DFT results

* rock-salt barium oxide: DFT (r2SCAN) lattice constant a 5.542 Å, density 5.982 g/cm³, mean distance to the nearest neighbour 2.771 Å, mean distance from O to its 6 nearest neighbours 2.771 Å [expt.: a = 5.539 Å (NaCl type, 298 K), density 5.992 g/cm³]
* ordered Cd0.4Zn0.6Se0.8Te0.2 [Imm2], in the unit cell of Mg2Zn3Se4Te: DFT-PBEsol theoretical band gap 0.57 eV
* Gd3GaO [Pm-3m]: DFT (r2SCAN) (remark: not the ground state) density of states within about 0.2 eV of the Fermi level 0.555 states/eV per atom, spin polarisation near the Fermi level 23.21 %, shear modulus (Hill average) 29.96 GPa, Young's modulus (Hill average) 79.77 GPa, elastic constant C11 132.6 GPa, elastic constant C12 51.99 GPa
* W2SO5 [P4mm], ε_biax = +1.5% in the (110) plane, all other strains zero: hybrid DFT (HSE06) theoretical band gap 1.67 eV
* CrB-type YSi [Cmcm], +3% biaxial strain in the (100) plane: DFT (LDA) volume 21.3 Å³ per atom
* ZnAl2SeTe3 [P1], -2.25% uniaxial strain along [001], other dimensions held: vdW-DF-C09 energy relative to the unstrained cell 3.443 meV/atom, uniaxial stress, positive in tension -1.753 GPa
* PbSn2Si [P3m1]: DFT (LDA) (remark: without LO-TO splitting) top optical phonon 419 cm⁻¹
* SbS [P-3m1], sheared by +2.25% between the [11-20] and [0001] axes: PET-OMat-S+D3(BJ) (machine-learned potential) lowest optical phonon at the zone centre (negative if imaginary) 16.61 cm⁻¹
* cubic sodium sulphide: LC-ωPBE theoretical band gap 8.46 eV
* InRuBa2O6 [Fm-3m]: SevenNet-0 (machine-learned potential) (remark: not the ground state) lowest optical phonon at the zone centre (negative if imaginary) -44.42 cm⁻¹
* stannite SnHgCu2S4, uniaxial strain ε = -2.4% along [100]: MACE-MPA-0 (machine-learned potential) volume 21.9 Å³ per atom
* LaHO2 [P21/m]: r2SCAN+D3(BJ) theoretical band gap 4.44 eV
* Al3NPAs [Imm2], -3% biaxial strain in the (001) plane: PBEsol0 theoretical smallest direct gap 1.378 eV
* BeCsBr3 [Cmc21]: MS2 mean electron mass 0.38 electron masses
* Mg2BeHg3Se3Te3 [Cm]: PET-MAD-S 1.6 (machine-learned potential) bulk modulus 44 GPa
* Pb4SnS2Te3 [Cm]: SevenNet-0 (machine-learned potential) (remark: without LO-TO splitting) top optical phonon 207 cm⁻¹
* Se4O9 [R-3]: r2SCAN+D3(BJ) mean electron mass 1.60 electron masses
* 10H-silicon carbide [P3m1], uniaxial strain ε = +1% along [0001]: DFT-PBEsol volume 10.4 Å³ per atom [expt.: unstrained SiC (P3m1): volume 10.34 Å³/atom (diffraction)]
* CuKF2 [I-42d]: mBJ mean electron mass 0.69 electron masses
* ordered Rb0.5Cs0.5AgAuP [C2]: PET-OMat-S (machine-learned potential) volume 33.6 Å³ per atom
* AlInBP3 [P3m1], in the unit cell of InAlBAs3: MACE-MPA-0 (machine-learned potential) (remark: without LO-TO splitting) top optical phonon 530 cm⁻¹
* TiSiO4 [I-4m2]: DFT-PBEsol bulk modulus 220 GPa
* Al3Hg3Sb3SO2 [Cm]: hybrid DFT (HSE06) theoretical band gap 1.11 eV
* Al7Sr2Mg [P-4m2], in the unit cell of MgLa2Al7: hybrid DFT (HSE06) theoretical band gap 0.00 eV
* Al3MgSr [I-4m2]: PET-MAD-S 1.6 (machine-learned potential) volume 23.6 Å³ per atom
* WPd3 [I4/mmm], on the lattice of NbPd3: PET-OMat-S (machine-learned potential) lowest optical phonon at the zone centre (negative if imaginary) 92.05 cm⁻¹
* ordered RbMg0.5Cd0.5F3 [Fm-3m]: SevenNet-l3i5 (machine-learned potential) energy of formation -2.90 eV per atom
* CuAg2RbS2 [I4/mmm], in the unit cell of RbNa2CuS2: DFT-PBEsol lowest optical phonon at the zone centre (negative if imaginary) -39.00 cm⁻¹
* HfSeH2 [R-3m]: optB88-vdW lowest optical phonon at the zone centre (negative if imaginary) 36.05 cm⁻¹
* RhMgAgH6 [F-43m]: WC theoretical smallest direct gap 3.210 eV
* PtRh2Cu [I4/mmm]: DFT-PBEsol lowest optical phonon at the zone centre (negative if imaginary) 168.3 cm⁻¹, resistivity from phonons at 300 K (in the basal plane) 9.488 μΩ cm, resistivity from phonons at 300 K (along c) 24.75 μΩ cm, electron-phonon coupling constant λ 0.215, electrons' mean free path at 300 K 9.754 nm
* ordered Cd0.5Zn0.5SnSb2 [I-4], at 4.5 gigapascals: DFT (r2SCAN) lowest optical phonon at the zone centre (negative if imaginary) 28.95 cm⁻¹